Simulation summary

[PBEsol+DMFT] TiTa4 (space group R-3m, No. 166): largest lasting moment of a d shell in the paramagnet = 0.225 μB, largest instantaneous moment of a d shell = 1.618 μB, mass enhancement of the quasiparticles = 1.058
[r2SCAN meta-GGA] SiC (space group I212121, No. 24), at 5 GPa (remark: without LO-TO splitting): highest zone-center phonon frequency = 862 cm-1; vs expt.: SiC (3-layer polytype, F-43m) at ambient pressure: highest zone-centre phonon 795 cm⁻¹ (Raman)